Task: estimate the hybrid DFT (HSE06) result for NiCo8Rh15S32 [No. 12].
Answer: E_form -0.8 eV/atom

Task: estimate the r2SCAN+rVV10 result for In31VTe16S32 [No. 8].
Answer: E_form -0.6 eV/atom

Task: estimate the DFT (r2SCAN) result for Au2Ga2Sn [No. 194].
Answer: E_form -0.2 eV/atom

Q: What does DFT (r2SCAN) give for Ca2Pt6Ge [No. 12]?
A: The E_form is -0.8 eV/atom.

Q: What does r2SCANh give for Mg7CdZn8Si16As32 [I-4]?
A: The E_form is -0.3 eV/atom.

Task: estimate the r2SCAN+rVV10 result for Bi2NiO6 [P321].
Answer: E_form -1.1 eV/atom

Task: estimate the DFT (r2SCAN) result for YGe5 [Cmcm].
Answer: E_form -0.2 eV/atom

Q: What does hybrid DFT (HSE06) give for monoclinic praseodymium titanate?
A: The E_form is -3.4 eV/atom.

Q: What does DFT (r2SCAN) give for Sr3Ni3Si7 [No. 38]?
A: The E_form is -0.5 eV/atom.

Q: What does DFT (r2SCAN) give for Gd3SbO7 [No. 63]?
A: The E_form is -3.2 eV/atom.

Task: estimate the DFT (r2SCAN) result for C54 TiSi2 [Fddd].
Answer: E_form -0.5 eV/atom
When it is measured, the formation enthalpy is -170.9 kJ/mol (powder, high-temperature calorimetry).

Q: What does B3LYP give for Cd11Pd(CN2)12 [No. 12]?
A: The E_form is 0.1 eV/atom.

Task: estimate the DFT (r2SCAN) result for Ti8Ni8H [P4/mmm] (no spin).
Answer: E_form -0.3 eV/atom

Q: What does rev-vdW-DF2 give for 1T-hafnium disulfide (without spin polarization)?
A: The E_form is -1.6 eV/atom.

Q: What does revTPSS give for Rh4Si5 [P21/m]?
A: The E_form is -0.8 eV/atom.

Task: estimate the DFT (r2SCAN) result for In3AsO7 [C2221].
Answer: E_form -1.7 eV/atom